{"compound": "C14H22CuN4", "space_group": "P-1", "method": "HSE06+D3(BJ)", "remark": "doubtful: the cell isn't fully relaxed", "maximum local spin moment [μ_B]": 0.689}
{"compound": "BaCdPt", "space_group": "P4/nmm", "system": "-1.2% (001) biaxial strain", "method": "PET-OMAD-S (machine-learned potential)", "strain energy [meV/atom]": 1.107, "mean biaxial stress (tension positive) [GPa]": -0.592}
{"compound": "MgPd5Sn", "space_group": "P4/mmm", "method": "DFT-HSE06", "bulk modulus B0 [GPa]": 130}
{"compound": "Li3PSSe3", "space_group": "Cm", "method": "PET-OMAD-S (machine-learned potential)", "atomic volume [Å³/atom]": 21.5}
{"compound": "MgPb2Hg2Te5", "space_group": "Imm2", "method": "DFT-PBEsol", "heat of formation [eV per atom]": -0.23}
{"compound": "MnAl6Ge2", "space_group": "P-62m", "system": "lattice fixed to that of MnAl6Sn2", "method": "DFT (LDA)", "mean density of states in a window of roughly ±0.2 eV centred on EF [states/eV per atom]": 0.355, "spin polarization near EF [%]": 8.35, "maximum local spin moment [μ_B]": 0.533, "MCA energy (positive for easy-axis anisotropy) [meV/atom]": 0.001, "magnetocrystalline anisotropy constant K (K > 0 for an easy axis) [MJ/m³]": 0.011, "orbital magnetic moment μL of the most magnetic species [μ_B]": 0.004}
{"compound": "Li5PO", "space_group": "P4/mmm", "method": "HSE12", "atomic volume [Å³/atom]": 10.9}
{"compound": "Na3Ag3As2", "space_group": "R-3m", "method": "DFT-PBEsol", "atomic volume [Å³/atom]": 22.6}
{"compound": "RuPd3Ni2Si3", "space_group": "Amm2", "method": "WC", "mean density of states in a window of roughly ±0.2 eV centred on EF [states/eV per atom]": 0.500}
{"compound": "MnFePd2Ni4", "space_group": "P4/mmm", "system": "+0.5% (001) biaxial strain", "method": "DFT-PBEsol", "unit-cell parameter a [Å]": 3.660, "unit cell dimension c [Å]": 7.166, "ρ_calc [g/cm3]": 9.662, "mean NN distance [Å]": 2.551, "shortest Ni nearest-neighbour distance [Å]": 2.540, "distance from nickel to the furthest atom in its first coordination sphere [Å]": 2.588}
{"compound": "kesterite CdCu2GeSe4", "space_group": "I-4", "system": "on the lattice of MgCu2GeSe4", "method": "N12-SX", "calculated lowest direct band-gap energy E_dir [eV]": 1.058, "median optical excitation energy [eV]": 4.497, "experiment": "unstrained CdCu2GeSe4 (I-42m): band gap 1.29 eV (300 K)"}
{"compound": "SnZrO3", "space_group": "P4mm", "system": "+1% uniaxial strain along [110]", "method": "rSCAN", "conduction-band effective mass [m0]": 0.34}
{"compound": "L12-ordered Fe3Pt", "system": "+0.5% (111) biaxial strain", "method": "EAM (force field)", "strain energy [meV/atom]": 0.538, "mean biaxial stress (tension positive) [GPa]": 1.429}
{"compound": "InAl3S4", "space_group": "P63mc", "method": "PBEsol+D3(BJ)", "orientationally averaged effective hole mass (harmonic average) [m0]": 0.515}
{"compound": "Gd6As2P3Te", "space_group": "C2/m", "method": "DFT-PBEsol", "ρ_calc [g/cm3]": 7.520, "mean NN distance [Å]": 2.837, "unit-cell parameter a [Å]": 17.83, "unit-cell edge length b [Å]": 4.077, "unit cell dimension c [Å]": 8.209, "interaxial angle β in the conventional cell [degrees]": 103.6}
{"compound": "Ti2Se3", "space_group": "R-3m", "system": "+2% uniaxial strain parallel to [11-20]", "method": "DFT-HSE06", "calculated VBM–CBM gap [eV]": 0.00}